According to PBE+D3(BJ), trigonal Ga4TeSe2S [#156] ((0001) in-plane biaxial strain of -1.5%) has a lowest zone-centre optic mode frequency (negative when imaginary) of 20.96 1/cm.
At the PBEsol0 level, trigonal Mg2Zn2S3Se [#156] shows a calculated E_gap of 3.60 eV.
According to DFT (r2SCAN), tetragonal PbCuTe2 [#123] has a ΔEf of 0.02 eV atom⁻¹.
According to DFT (PBEsol), PbSn [R-3m] (started as R3m) has a calculated E_gap of 0.00 eV.
At the revPBE+D3(BJ) level, a 2D sheet of CaCl2 (in-plane strain: -1.2%, biaxial) shows a calculated E_gap of 5.87 eV.
At the DFT (r2SCAN) level, HfTiO4 [I-4m2] shows a calculated E_gap of 2.76 eV. Experimentally, HfTiO4 (orthorhombic, Pbcn) has an optical gap of 3.42 eV (film, as deposited, indirect allowed transition, XPS Hf:Ti 0.48:0.52, optical absorption).
At the DFT (PBEsol) level, trigonal BaSnCO [#156] shows a length of lattice vector a of 3.776 angstrom, a unit cell dimension c of 6.561 angstrom, a theoretical density of 5.823 g/cm³, an average nearest-neighbor distance of 2.226 angstrom, a shortest Ba nearest-neighbour distance of 2.408 angstrom and a maximum first-shell Ba–neighbour separation r_max of 2.408 angstrom.
At the GFN1-xTB (tight binding) level, α-PbO2-type TiO2 (+0.8% axial strain in the [001] direction) shows a calculated E_gap of 2.02 eV. Measurements on TiO2 (Pbcn) find a band gap of 3.18 eV (powder, nanostructure, valence-loss EELS and UV-VIS diffuse reflectance).
According to DFT (PBE), rhombohedral LiCu3O2 [#166] has a lowest zone-centre optic mode frequency (negative when imaginary) of 73.77 1/cm.
According to DFT (PBE), monoclinic Pb6SSe5 [#12] (at a pressure of 1 GPa) has a maximum first-shell S–neighbour separation r_max of 3.018 angstrom and a (V − V0)/V0 of -1.985 %.
At the PET-OMat-S (machine-learned potential) level, hexagonal Au3Cu3Sn2 [#187] shows a C11 of 55.65 GPa, a C12 of 117.6 GPa, a C13 of 88.38 GPa, a C33 of 141.2 GPa and a C44 of 42.56 GPa.
According to DFT (PBE), trigonal Sn5Si7 [#156] has a length of lattice vector a of 4.203 angstrom, a unit cell dimension c of 20.80 angstrom, a theoretical density of 4.124 g/cm³, an average nearest-neighbor distance of 2.506 angstrom, a shortest Sn nearest-neighbour distance of 2.592 angstrom and a maximum first-shell Sn–neighbour separation r_max of 2.867 angstrom.
At the DFT (PBEsol) level, 51R-SiC [R3m] (+2% biaxial strain in the (0001) plane) shows an out-of-plane strain normal to (0001) of -0.408 %.
At the DFT (PBEsol) level, hexagonal SrO [#194] (initially P63/mmc) shows a total energy with respect to the NaCl-type structure of 73.66 meV per atom.
At the DFT (r2SCAN) level, CuGaTe2 [P4/mmm] shows a mean density of states in a window of roughly ±0.2 eV centred on EF of 0.456 states/eV per atom, an avg. Fermi velocity vF of 7.696 10⁵ m/s and a structural energy difference relative to the I-42d form of 266.1 meV per atom.
At the DFT (LDA) level, Hf2Zr2AuCu [C2/m] shows a mean density of states in a window of roughly ±0.2 eV centred on EF of 0.552 states/eV per atom.
According to DFT (r2SCAN), CuCdGaO3 [P3m1] (at 12 GPa) (remark: doubtful: the average over energy may be far from the value at the Fermi level itself, and can even change the other way) has a mean density of states in a window of roughly ±0.2 eV centred on EF of 0.657 states/eV per atom.
At the PET-OMat-S (machine-learned potential) level, tetragonal Zr2Ni [#140] shows a ΔEf of -0.33 eV atom⁻¹. When Zr2Ni (I4/mcm) is measured, the formation enthalpy is -93.61 kJ/mol (298 K, direct synthesis calorimetry).
At the DFT (PBEsol) level, Ag3Cu3SnSb [Pmm2] (-1% biaxial strain in the (001) plane) shows a length of lattice vector a of 4.414 angstrom, a b lattice parameter of 5.735 angstrom, a unit cell dimension c of 5.140 angstrom, a theoretical density of 9.631 g/cm³, an average nearest-neighbor distance of 2.744 angstrom and a shortest Ag nearest-neighbour distance of 2.724 angstrom.
At the PBE0@PBE level, monoclinic HfZr3O8 [#12] shows a calculated E_gap of 6.40 eV.
According to HSE06@PBE, trigonal Zn8S5Se3 [#156] ((0001) in-plane biaxial strain of +3%) has a calculated lowest direct band-gap energy E_dir of 2.470 eV.
At the DFT (r2SCAN) level, a 2D sheet of AlCl3 shows a lowest zone-centre optic mode frequency (negative when imaginary) of 113.4 1/cm.
At the DFT (PBEsol) level, tetragonal VFeN2 [#115] shows a net magnetic moment μ of 0.15 μ_B/atom.
At the DFT (LDA) level, orthorhombic MoSi2C3 [#44] shows a mean density of states in a window of roughly ±0.2 eV centred on EF of 0.474 states/eV per atom.
According to DFT (PBE), rhombohedral PbGe2Si5 [#160] has a V/N of 23.5 Å³ per atom.
According to HSEsol, AlSb has a calculated E_gap of 1.80 eV. Experiment gives it a band gap of 1.6 eV (300 K).
According to r2SCAN+rVV10, trigonal TiS2 [#164] has a lowest zone-centre optic mode frequency (negative when imaginary) of 148.5 1/cm.
At the DFT (PBEsol) level, trigonal PdAs2O6 [#162] shows a mean density of states in a window of roughly ±0.2 eV centred on EF of 0.430 states/eV per atom, a C11 of 325.4 GPa, a C12 of 175.9 GPa, a C13 of 98.99 GPa, a C33 of 196.2 GPa and a C44 of 5.37 GPa.
At the SCAN level, hexagonal W5MoN6 [#187] shows a mean density of states in a window of roughly ±0.4 eV centred on EF of 0.507 states/eV per atom.
According to DFT (PBE), TiC [P63/mmc] has a theoretical density of 4.086 g/cm³, an average nearest-neighbor distance of 2.089 angstrom, a length of lattice vector a of 3.618 angstrom, a unit cell dimension c of 4.292 angstrom and an average distance from the Ti site to its 4 nearest neighbors of 2.103 angstrom. Experimentally, it has a = 3.06 Å (hexagonal martensite, deformation-induced martensite). Experimentally, TiC (cubic, Fm-3m) has a density of 4.93 g/cm³ (293 K).
At the RPBE+D3 level, monoclinic MgCdZn2Te4 [#6] shows a harmonic mean of the directional hole effective masses of 0.285 m0.
According to MACE-MPA-0 (machine-learned potential), monoclinic TaZrTi2Si4 [#6] (remark: without LO-TO splitting) has an ω_max(Γ) of 401 1/cm.